## TaNi3 (space group P21/m)
hybrid DFT (HSE06) results
lattice constant a: 4.498 Å
lattice constant b: 5.048 Å
lattice constant c: 8.571 Å
cell angle β: 100.95 degrees
measured: a = 4.532, b = 5.125, c = 8.632 Å (quoted cell, on the paper's own axes)